With r2SCAN+rVV10, we obtain for TiTeI [R3m] a calculated band gap of 0.4 eV.
Calculations on ScIr2B2 [Fddd] (no spin) with r²SCAN yield an energy of formation of -0.7 eV/atom.
With r²SCAN, we obtain for CsLuCdS3 [Cmcm] an energy of formation of -1.6 eV/atom.
With r²SCAN, we obtain for Th2Co15Zn2 [R-3m] a density of 9.81 g/cm³, an energy above competing phases of 27 meV/atom, a cohesive energy of 4.57 eV/atom and a states at Fermi level of 0.65 per eV per atom.
Calculations on LiCrPb6S2 [Cm] with GGA-PBEsol yield a volume of 24 Å³/atom.
Calculations on Hg3Te2Br2 [I2_13] with r²SCAN yield an electronic permittivity by r2SCAN of 6.62.
With HSE, we obtain for Rb2LuInBr6 [P1] a calculated least direct gap of 3.97 eV.
With r2SCAN+rVV10, we obtain for Zn2BeMoN4 [Pna21] a density of 5.58 g/cm³, an energy above competing phases of 27 meV/atom and a cohesive energy of 4.62 eV/atom.
Calculations on NaMn2PO [P4mm] with r²SCAN yield a largest atomic moment of 3.63 μB, a magnetisation of 0.00 T and a lead of parallel spins over the best other order of -488 meV per magnetic atom.
With r2SCAN+U, we obtain for LiMn3O6 [Pmn2_1] an energy of formation of -2.0 eV/atom.
With r2SCAN+U, we obtain for Fe3O2F5 [P-1] a net moment of 0.0 μB/atom.
In experiments on Ag7CuAs4O14Cl (Cc), the volume is 14.18 Å³/atom (diffraction). With r²SCAN, we obtain for Ag7CuAs4O14Cl [Cc] a volume of 14 Å³/atom.